Calculations on Mg₂LaHgP₃ (magnesium lanthanum mercury phosphide) (P6₃/mmc) (uniaxial strain ε = +1.2% along [112̄0]) with CHGNet 0.3.0 (machine-learned potential) yield a mean atomic volume of 24.2 Å^3/atom.
With BEEF-vdW, we obtain for Sn₂La₆ON (Fm3̄m) a mean atomic volume of 26.6 Å^3/atom.
With DFT-LDA, we obtain for intermetallic CoSn₂ (Fm3̄m) a mean atomic volume of 18.7 Å^3/atom. Experiment gives CoSn2 (I4/mcm) a volume of 18.42 Å³/atom (diffraction).
Calculations on GaS (gallium sulfide) (R3̄m) with r2SCAN+D3(BJ) yield a mean atomic volume of 21.5 Å^3/atom. Measurements on GaS (P63/mmc) find a volume of 21.57 Å³/atom (diffraction).
With PBEsol+D3(BJ), we obtain for CsPSSe₂ (Immm) (uniaxial strain ε = +1.6% along [100]) (remark: doubtful: it relaxed to a cell whose proportions differ from the given one's by over 8%) a mean atomic volume of 28.1 Å^3/atom.
With vdW-DF3-opt2, we obtain for BaRbCO₃F (P6̄m2) a mean atomic volume of 19.0 Å^3/atom.
Calculations on AlB₄N₅ (I4̄m2) (biaxially strained by -2.25% in the (001) plane) with GFN1-xTB (tight binding) yield a mean atomic volume of 6.7 Å^3/atom.
With r2SCAN+rVV10+SOC, we obtain for Pb7C3 (Imm2) a mean atomic volume of 25.6 Å^3/atom.
With r2SCAN+rVV10, we obtain for 2H-YCuO2 (P63/mmc) (-0.5% biaxial strain in the (0001) plane) a mean atomic volume of 15.1 Å^3/atom.
Calculations on Y₂Co₂RhGe (yttrium cobalt rhodium germanide) (C2/m) with vdW-DF3-opt2 yield a mean atomic volume of 16.1 Å^3/atom.
Calculations on SnGeO₄ (I4̄m2) (biaxially strained by -0.8% in the (001) plane) with GGA-PBEsol yield a mean atomic volume of 12.1 Å^3/atom.
With MACE-MPA-0 (machine-learned potential), we obtain for Z phase (CrTaN) (biaxially strained by +1.5% in the (001) plane) a mean atomic volume of 11.3 Å^3/atom.
Calculations on TiTeHBr (R3m) with HSE06+D3(BJ) yield a mean atomic volume of 17.4 Å^3/atom.
Calculations on CuFr₅O₂Te (P4/mmm) (biaxially strained by -1% in the (110) plane) with HISS yield a mean atomic volume of 39.1 Å^3/atom.
Calculations on Ba₂PI (R3̄m) with GGA-PBEsol yield a mean atomic volume of 39.1 Å^3/atom.
Calculations on Mg₅S₄Te (I4̄m2) (biaxially strained by +0.75% in the (001) plane) with SevenNet-0 (machine-learned potential) yield a mean atomic volume of 25.2 Å^3/atom.